Calculated properties

PBEsol gives orthorhombic CoCu4FeTa2 (space group Cmmm) a theoretical band gap E_g of 0.00 eV.
TASK gives AgAu2TeSe3Br (space group Cm) (remark: doubtful) an electron effective mass m* of 0.47 m_e.
rVV10 predicts that Al2S2IBr (space group Cm) has a formation enthalpy of -1.19 eV atom⁻¹.
TASK predicts that monoclinic ordered Sc0.25Ga0.25Al0.5N (space group Cm) (-1% uniaxial strain along [001]) has a theoretical min. direct gap of 4.722 eV.
Measurements on Ga0.25Al0.75N (alloy, wurtzite, P63mc) find a band gap of 5.25 eV (film, 300 K, deep-UV photoluminescence). BEEF-vdW gives rhombohedral ordered Ga0.25Al0.75N (space group R3m) (-2% biaxial strain in the (0001) plane) a theoretical band gap E_g of 3.10 eV.
PBEsol gives tetragonal ordered Cs0.5RbK0.5S (space group P-4m2) an electron effective mass m* of 0.34 m_e.
vdW-DF-cx predicts that tetragonal ordered Cd0.4Zn0.6S0.8Se0.2 (space group I-4m2) (remark: doubtful: it includes the strain energy of another functional's geometry) has a formation enthalpy of -0.77 eV atom⁻¹.
HSEsol predicts that tetragonal Hf2Si (dihafnium silicide) (space group I4/mcm) (-1.2% biaxial strain in the (001) plane) has a frequency of the lowest Γ-point optical mode (negative values denote imaginary frequencies) of 107.2 cm⁻¹.
PET-MAD-S 1.6 (machine-learned potential) predicts that monoclinic CaInLiS3 (space group C2/m) (remark: without LO-TO splitting) has a highest phonon wavenumber at q = 0 (without LO–TO splitting) of 415 cm⁻¹.
r2SCAN gives monoclinic Nb2S5 (space group C2/c) (remark: without LO-TO splitting) a highest phonon wavenumber at q = 0 (without LO–TO splitting) of 464 cm⁻¹.
GFN1-xTB (tight binding) predicts that β-trisilicon tetranitride (+1.5% biaxial strain in the (0001) plane, other dimensions held) has an energy relative to the unstrained structure of 7.408 meV per atom and an avg. in-plane stress (+ = tension) of 6.762 GPa.
PBEsol+D3 predicts that Mg3CdZn4S8 (space group P3m1) has a m_h* (harmonic average over directions) of 0.610 m_e.